Computed values

Ni2CoAl (P3m1), at 2.5 GPa | PBEsol | net magnetic moment μ: 0.50 Bohr magnetons per atom
Fe-Co-Mn compound Fe3Co2Mn (Cmmm) | MACE-MPA-0 (machine-learned potential) | compression modulus: 164 GPa
post-perovskite calcium iridate, at 12 GPa | PET-OMat-S (machine-learned potential) | mean atomic volume: 10.9 Å3/atom [measured: CaIrO3 (Cmcm) at ambient pressure: volume 11.29 Å³/atom (2 K, diffraction)]
tin silicide (SnSi5) (Imm2) | PBE | hole effective mass (harmonic mean over directions): 0.180 m_e